At the PBEsol level, Cs1 In1 O2 (space group P6$_3$/mmc, no. 194) shows a mean atomic volume of 17 A^3/atom.
According to PBEsol, Co2 La2 O3 Se2 (space group I4/mmm, no. 139) (spins ferromagnetic) has a mean atomic volume of 16 A^3/atom. Measurements on Co2 La2 O3 Se2 (I4/mmm) find a volume of 16.84 Å³/atom (300 K, diffraction).
At the PET-OMat-S (machine-learned potential) level, Se2 Te1 Zn3 (space group P$\bar{3}$m1, no. 164) shows a mean atomic volume of 21 A^3/atom.
According to PBEsol, B5P3As2 (space group R3m) (+3% uniaxial strain along [0001]) has a mean atomic volume of 13 A^3/atom.